Computed values

Crystal & Symmetry & Case & measured & Functional & Remark & Result \\
\hline
Zr$_4$NiCu & Cmmm, orthorhombic & - & - & PBEsol & - & bulk modulus 124 GPa \\
YNi4Sn & Cmmm & - & - & r2SCAN & - & density of states within about 0.4 eV of the Fermi level 0.766 states/eV per atom \\
InAl2N3 & P-3m1 & at 6 GPa & - & PBEsol & - & lowest optical phonon at the zone centre (negative if imaginary) 162.8 cm⁻¹; mean lattice thermal conductivity at 300 K 18.91 W/(m K); lattice thermal conductivity across the c axis at 300 K 20.33 W/(m K); lattice thermal conductivity along the c axis at 300 K 16.06 W/(m K); mean lattice thermal conductivity at 300 K with a single isotope of each element 18.93 W/(m K) \\
SrRhZn & Imma, orthorhombic & - & - & PET-OMat-S (machine-learned potential) & - & energy of formation -0.33 eV/atom \\
MgZn$_2$SeTe$_2$ & P3m1, trigonal & - & - & r2SCAN+D3(BJ) & doubtful: it includes the strain energy of another functional's geometry & energy of formation -0.74 eV/atom \\
BaAl$_2$AgGe & I4mm, tetragonal & - & - & r2SCAN & - & energy of formation -0.40 eV/atom \\
ScTiS & P4/nmm & - & - & LDA & - & calculated band gap 0.00 eV \\
RuNi & R-3m, rhombohedral & - & - & PBEsol & - & density of states within about 0.2 eV of the Fermi level 1.350 states/eV per atom; mean Fermi velocity 3.631 10⁵ m/s \\
LiGa$_2$Ge & P4/mmm, tetragonal & - & - & PBEsol & - & elastic constant C33 89.85 GPa; elastic constant C44 18.91 GPa; Drude plasma energy (mean over directions) 9.558 eV; Drude plasma energy (in the basal plane) 9.109 eV; Drude plasma energy (along c) 10.40 eV; resistivity times mean free path, ρλ (mean over directions) 7.480 10⁻¹⁶ Ω m² \\
KLi$_2$As & R3m, rhombohedral & in the KLi$_2$P lattice & - & HSE06 & - & calculated band gap 0.80 eV \\
GeSiC$_2$ & R3m, rhombohedral & - & - & r2SCAN & doubtful: two programs disagree under PBEsol & lattice thermal conductivity across the c axis at 300 K 212.9 W/(m K) \\
K2AuCuTe2 & C2/m & - & - & LDA & without LO-TO splitting & top optical phonon 286 cm-1 \\
W10CuAg & Immm & - & - & HISS & - & density of states within about 0.4 eV of the Fermi level 0.486 states/eV per atom; energy of mixing from W5Ag and W5Cu in the Cmmm structure 0.194 meV/atom \\
In2Al4P3As3 & P3m1 & - & - & HSE06 & - & lattice constant a 4.042 Å; lattice constant c 19.85 Å; density 3.875 g/cm³; mean distance to the nearest neighbour 2.434 Å; shortest distance from Al to its first shell of neighbours 2.358 Å; longest distance from Al to its first shell of neighbours 2.470 Å \\
In5As4Sb & I-4m2 & - & - & SOGGA & - & energy of formation -0.11 eV/atom \\
AgCd$_2$InS$_4$ & I-42m, tetragonal & - & - & SevenNet-l3i5+D3(BJ) (machine-learned potential) & - & bulk modulus 60 GPa \\
Mg$_2$Sc$_2$Au$_4$B & I4/mmm, tetragonal & - & - & HSE06 & - & energy of formation -0.35 eV/atom \\
PtNi3O6 & R3 & +2% biaxial strain in the (0001) plane & - & MACE-MPA-0 (machine-learned potential) & - & energy relative to the unstrained cell 5.859 meV/atom; mean in-plane stress, positive in tension 4.560 GPa \\
ZnCd$_3$Te$_3$S & Cm, monoclinic & - & - & r2SCAN+D3(BJ)-ATM & doubtful: it includes the strain energy of another functional's geometry & energy of formation -0.60 eV/atom \\
AuSbO$_4$ & I-4, tetragonal & - & - & r2SCANh & - & calculated band gap 3.02 eV \\
tetragonal perovskite barium lead oxide & - & +2% (100) biaxial strain & unstrained BaPbO3 (C2/m): volume 15.47 Å³/atom (diffraction) & PBE0 & - & volume 15.9 Å³/atom \\
LuSeF & P-6m2, hexagonal & - & - & rev-vdW-DF2 & - & calculated band gap 1.60 eV \\
Ga$_7$P$_5$As$_2$ & R3m, rhombohedral & - & - & r2SCAN & - & lowest optical phonon at the zone centre (negative if imaginary) 42.83 cm⁻¹; mean lattice thermal conductivity at 300 K 38.95 W/(m K); lattice thermal conductivity across the c axis at 300 K 44.36 W/(m K); lattice thermal conductivity along the c axis at 300 K 28.15 W/(m K); mean lattice thermal conductivity at 300 K with a single isotope of each element 40.53 W/(m K) \\
HSbS2 & C2/m & - & - & HSE06+D3(BJ) & - & calculated smallest direct gap 2.198 eV; hole mass (harmonic mean over directions) 0.652 m_e; shear modulus (Hill average) 11.73 GPa; Young's modulus (Hill average) 30.07 GPa; Poisson's ratio (Hill average) 0.281 \\
SbGaSe2Te & Cm & - & - & rVV10 & without LO-TO splitting & top optical phonon 192 cm-1 \\
Ba$_2$SrSnSe$_3$S & Pm, monoclinic & - & - & PBEsol & - & density 5.043 g/cm³; mean distance to the nearest neighbour 3.036 Å; lattice constant a 7.678 Å; lattice constant b 4.419 Å; lattice constant c 7.723 Å; β of the conventional cell 109.5 ° \\
Al$_3$N$_2$P & I-4m2, tetragonal & - & - & HISS & - & calculated smallest direct gap 2.013 eV \\
sodium yttrium sulfide (NaYS$_2$) & P-3m1, trigonal & - & NaYS2 (R-3m): band gap 4.01 eV (doped, band edge in photoluminescence excitation) & PBEsol & - & calculated band gap 2.13 eV \\
Rb$_4$H$_2$O$_2$BrCl & Pm, monoclinic & - & - & HSEsol & - & energy of mixing from Rb2HOBr and Rb2HOCl in the P21/m structure 1.99 meV/atom \\
Ga$_2$AlN$_2$P & P3m1, trigonal & +2% (11-20) biaxial strain & - & PET-OMAD-S (machine-learned potential) & - & volume 14.0 Å³/atom \\
boron nitride (BN) & P-6m2, hexagonal & pressure: 1.5 GPa & BN (hexagonal, AA' stacking, P63/mmc) at ambient pressure: highest zone-centre phonon 1367 cm⁻¹ (infrared spectroscopy) & r2SCAN+rVV10 & without LO-TO splitting & top optical phonon 1375 cm-1 \\
Ba$_2$ZnH$_6$ & P-3m1, trigonal & +2.4% (0001) biaxial strain & - & PBEsol & - & static permittivity 16.8 \\